Calculations on CdPb<sub>2</sub>SeTe<sub>2</sub> (I-4m2) with PET-OMAD-S (machine-learned potential) yield a lowest optical phonon frequency at Γ (imaginary shown as negative) of -34.84 cm-1.

Calculations on ScZrRuCo (F-43m) (on the lattice of ScZrRuIr) with r2SCAN+SOC yield a net magnetic moment μ of 0.13 Bohr magnetons per atom.

Calculations on Ti2S (P-3m1) (on the lattice of Zr2S) with r²SCAN (remark: doubtful) yield a phonon contribution to the basal-plane electrical resistivity at 300 K of 118.0 μΩ cm, a phonon contribution to the c-axis resistivity at 300 K of 56.37 μΩ cm, an electron-phonon coupling constant λ of 0.251 and a conduction-electron mean free path at 300 K of 3.797 nm. When unstrained Ti2S (Pnnm) is measured, the resistivity is 300 μΩ cm (293 K).

With PBEsol+U, we obtain for cubic ZrO2 (Fm-3m) a calculated bandgap of 3.28 eV. When it is measured, the band gap is 5.8 eV (cubic fluorite, indirect).

Calculations on 2H-WSe<sub>2</sub> (P6<sub>3</sub>/mmc) (sheared by +3% between the [11-20] and [0001] axes) with rVV10 yield a lowest optical phonon frequency at Γ (imaginary shown as negative) of 19.19 cm-1, a lattice thermal conductivity at 300 K, averaged over x, y and z of 29.79 W/mK, a phonon thermal conductivity perpendicular to the c-axis at 300 K of 43.64 W/mK, a c-axis lattice thermal conductivity at 300 K of 2.075 W/mK and a direction-averaged lattice contribution to the thermal conductivity at 300 K with every element isotopically pure of 31.84 W/mK. Experiment gives unstrained WSe2 (P63/mmc) a thermal conductivity of 2.45 W/(m K) (along c, 295 K, time-domain thermoreflectance) and a thermal conductivity of 40 W/(m K) (in the basal plane, 295 K, time-domain thermoreflectance).

Calculations on CuAlS2 (P63/mmc) with GGA-PBEsol yield a static dielectric constant ε<sub>0</sub> of 10.0. In the lab, CuAlS2 (I-42d) shows a static permittivity of 7.

Calculations on CaHgBr<sub>2</sub> (R-3m) with r²SCAN yield a harmonic mean of the directional hole effective masses of 1.715 m_e.

Calculations on SrIn<sub>2</sub>O<sub>4</sub> (Pnma) (-3% (010) biaxial strain) with GGA-PBEsol yield an atomic volume of 12.7 Å3/atom. Experiment gives unstrained SrIn2O4 (Pnma) a volume of 13.10 Å³/atom (diffraction).

Calculations on KClF<sub>2</sub> (R-3m) with SevenNet-l3i5 (machine-learned potential) yield a ΔE<sub>f</sub> of -1.70 eV per atom.

With MGGAC, we obtain for Nd2W2O9 (P-1) a highest spin magnetic moment among all atomic sites of 2.703 Bohr magnetons.

With WC, we obtain for HfAuCu<sub>4</sub> (F-43m) (at 8 gigapascals) an atomic volume of 13.0 Å3/atom.

With SG4, we obtain for Mg<sub>2</sub>Sc<sub>2</sub>Ag<sub>3</sub>Zn (P-4m2) a ΔE<sub>f</sub> of -0.28 eV per atom.

Calculations on CaB2S4 (Cccm) with r2SCAN+D3(BJ)-ATM yield an atomic volume of 17.7 Å3/atom.

With HSE, we obtain for BaTiAs<sub>2</sub>O<sub>8</sub> (P-3) an atomic volume of 14.7 Å3/atom.

Calculations on Sr<sub>4</sub>PtPd (C2/m) with r²SCAN yield a ΔE<sub>f</sub> of -0.55 eV per atom.

Calculations on LaYSc<sub>2</sub>Sb<sub>2</sub> (Imma) with WC yield a calculated bandgap of 0.00 eV.

Calculations on Y3OsZn2 (P4/mmm) with PET-OMat-S (machine-learned potential) yield an atomic volume of 21.9 Å3/atom.

With r²SCAN, we obtain for GeC (P4<sub>2</sub>/mnm) (in the unit cell of SiC) a lowest optical phonon frequency at Γ (imaginary shown as negative) of -51.72 cm-1.

With DFT-LDA, we obtain for Pd<sub>2</sub>CuSn (I4/mmm) (-1.5% (010) biaxial strain) an average DOS within approximately ±0.2 eV of the Fermi level of 0.411 states/eV per atom and a mean magnitude of the group velocity on the Fermi surface of 7.522 10⁵ m/s.

With GGA-PBEsol, we obtain for CdMg<sub>3</sub>S<sub>2</sub>Te<sub>2</sub> (Pm) (-1.5% (001) biaxial strain) a calculated direct gap E<sub>g</sub>,dir of 0.825 eV.

With GGA-PBEsol, we obtain for SnGe<sub>7</sub> (I-42m) an atomic volume of 24.2 Å3/atom.

Calculations on Hf<sub>3</sub>TaC<sub>4</sub> (I4/mmm) with HSE yield an average DOS within approximately ±0.2 eV of the Fermi level of 0.151 states/eV per atom.

With r²SCAN, we obtain for La<sub>3</sub>Bi<sub>6</sub>SbAs<sub>2</sub> (C2/m) an atomic volume of 29.2 Å3/atom.

Calculations on KCaYF6 (P-6) with GGA-PBEsol yield a ΔE<sub>f</sub> of -3.79 eV per atom.